Computed values

When SbPO5 (space group C2/c, No. 15) is calculated with HSE06@PBE, the calculated band gap is 4.9 eV.

We ran DFT (PBEsol) on AlNbO4 (space group P-4m2, No. 115) (remark: doubtful) and found that its hole effective mass (harmonic mean over directions) is 1.047 m_e.

We ran DFT (PBEsol) on ordered Sn0.25Ge0.75Se0.5Te0.5 (space group C2/m, No. 12) and found that its volume is 25 Å³/atom.

We ran optB88-vdW on 2H-WSe2 ((0001) plane strained biaxially by -3.6%) and found that its volume is 20 Å³/atom. Experimentally, unstrained WSe2 (P63/mmc) has a volume of 20.26 Å³/atom (diffraction).

When Ni3Sn4 (space group C2/m) (+1.5% biaxial strain in the (001) plane) is calculated with SevenNet-0 (machine-learned potential), the strain energy per atom is 2.372 meV atom⁻¹ and the direction-averaged in-plane stress σ_ip (positive for tension) is 1.404 GPa.

When α-HScO2 (space group Pnma) is calculated with DFT (PBE), the hole effective mass (harmonic mean over directions) is 2.079 m_e.

When VCr2AlO6 (space group R3, No. 146) is calculated with DFT (PBE) (remark: not the ground state), the bulk modulus is 218 GPa.

We ran PET-MAD-S 1.6+D3(BJ) (machine-learned potential) on PtS2 (space group P-3m1, No. 164) ((0001) plane strained biaxially by +0.8%) (remark: doubtful: it relaxed to a cell whose proportions differ from the given one's by over 8%) and found that its volume is 19 Å³/atom. As measured, unstrained PtS2 (P-3m1) has a volume of 18.26 Å³/atom (diffraction).